Formula; Symmetry; Method; Result; experiment
L21 Ni₂TiGa; -; BLYP; V/N 13.3 Å³ per atom; volume = 12.71 Å³/atom (diffraction)
Heusler Ni2MnSn; Fm-3m; rVV10; net magnetization 1.00 μB per atom; saturation moment per atom = 0.97 μB (low-temperature magnetization)